Computed values

Ga2PAs [Pm], S_As center (site 1 of 3), 1 in 6 | r²SCAN | calculated width of the largest electronic gap close to E_F: 1.027 eV | calculated HOMO-LUMO gap: 0.000 eV; vs expt.: undoped GaP0.5As0.5 (alloy, F-43m): band gap 2.05 eV
Ti2Nb2Co3Ru [Fmmm] | PBEsol | ΔH_f: -0.3 eV per atom
In2Ga2P3As [Pm] | HSEsol | calculated band gap: 1.4 eV
Nb6BiSb [Pm-3], neutral Nb_Sb center, 32-atom cell, from the pure elements | r²SCAN | formation energy: 1.5 eV
In5As3Sb2 [R3m], (11-20) surface, 4.4 Å film | PBEsol | mean NN distance: 2.635 Å | geometric slab thickness excluding atomic radii: 3.126 Å | shortest interatomic distance d_min: 2.591 Å
Hf2TiVO8 [P-1] | SevenNet-l3i5 (machine-learned potential) | cell volume per atom: 12 Å³/atom
NaFeAs [P4/nmm], (100) surface, 3.9 Å film | WC (remark: doubtful) | DOS near E_F (about ±0.2 eV): 1.329 states/eV per atom
SnSi7C8 [R3m], B substituting for C (site 7 of 8), 12.5% B | PBEsol | unit-cell edge length a: 3.146 Å | unit cell dimension c: 63.08 Å | average bond length at the dopant site (4 nearest neighbors): 2.003 Å | relative change in mean atomic volume: 2.354 %
SnGe3SSe3 [R3m], neutral V_Se center (site 2 of 3), 32-atom cell, from the pure elements | TPSS (remark: doubtful: it includes the strain energy of another functional's geometry) | formation energy: 2.2 eV
Pt2GeSi [Pmma], (100) surface, 9.9 Å film | PBEsol | work function: 4.8 eV
K2TiF6 [P-3m1] | SevenNet-0 (machine-learned potential) | cell volume per atom: 16 Å³/atom; vs expt.: volume 14.63 Å³/atom (diffraction)
ThBiSe [P4/nmm], (001) surface, 8.7 Å film | MACE-MPA-0 (machine-learned potential) | surface energy: 0.7 J/m²
AuSb2 [Pa-3], Li_Au center, 1 in 8 | r²SCAN | DOS near E_F (about ±0.4 eV): 0.382 states/eV per atom
TiCrS4 [P2/m] | HSEsol | net magnetic moment μ: 0.4 μ_B/atom
zinc-blende InN, (110) surface, 7.0 Å film | PBE | ionization potential (IP): 5.1 eV
SrPbTi2O6 [Fm-3m] | HSE06 | calculated band gap: 3.4 eV; vs expt.: Pb0.5Sr0.5TiO3 (alloy): optical gap 3.55 eV (film)
Co2Al5 [C2/m] | PBE | shortest interatomic distance d_min: 2.524 Å
PbSiGe2 [Pmn21] | r2SCAN+rVV10+SOC | DOS near E_F (about ±0.4 eV): 0.091 states/eV per atom
Pt2Ni2Pd [Cm] | PET-OMat-S (machine-learned potential) | shear sound speed (polycrystalline): 2.144 km/s | Debye temperature derived from elastic moduli: 299.5 K
α-NaS [P-62m], (10-10) surface, 4.4 Å film | PBE0@PBE | electron affinity (EA): 1.4 eV
Cu2HfP2 [P-3m1] | PBEsol | DOS near E_F (about ±0.2 eV): 0.128 states/eV per atom
ZnSiN2 [P3m1], (11-20) surface, 6.1 Å film | PBE | ionization potential (IP): 5.4 eV
Ga6N5P [Cm], neutral Ga vacancy (site 2 of 6), 24-atom cell, from the pure elements | rSCAN (remark: doubtful: it includes the strain energy of another functional's geometry) | formation energy: 6.6 eV
CdZn2S2Se [I-4m2], (100) surface, 7.9 Å film | LDA | ionization potential (IP): 5.9 eV
GeSiO4 [Cmmm], (010) surface, 6.1 Å film | PBEsol | mean NN distance: 1.778 Å | geometric slab thickness excluding atomic radii: 5.599 Å | shortest interatomic distance d_min: 1.689 Å
Hf4SeS7, sheet | TPSS | ionization potential (IP): 6.2 eV
MgZnO2 [P4/mmm] | PBE | mass per unit volume: 5.096 g/cm³ | mean NN distance: 2.145 Å | avg. distance from Mg to its 6 NNs: 2.148 Å | avg. distance from Zn to its 6 NNs: 2.148 Å
TiS, (10-10) film, about 8 Å thick, with Se for the outermost S | PBE | net magnetic moment μ: 0.3 μ_B/atom
FeNiB [Ima2], (010) surface, 7.5 Å film | PBEsol | net magnetic moment μ: 0.8 μ_B/atom
α-MoGe2, (100) surface, 9.5 Å film | PBEsol | work function: 4.8 eV
HfTiO4 [Pmc21], neutral Hf vacancy, 24-atom cell, from the pure elements | SCAN (remark: doubtful: it includes the strain energy of another functional's geometry) | formation energy: 16.6 eV
Pb3Ti2SnO9 [Cmm2], neutral Sn-on-Pb antisite (site 2 of 2), 30-atom cell | PBE | mean radial shift ⟨Δr⟩ of the defect's first neighbours (negative if inward): 0.027 Å | maximum host-atom displacement: 0.191 Å